According to rVV10, monteponite (CdO) has an atomic volume of 13.7 Å³ per atom. Experimentally, it has a volume of 12.94 Å³/atom (diffraction).
At the TPSS level, hexagonal In2O3 (P63/mmc) (pressure: 6 GPa) shows an atomic volume of 13.3 Å³ per atom. Measurements on In2O3 (R-3c) at ambient pressure find a volume of 12.61 Å³/atom (diffraction).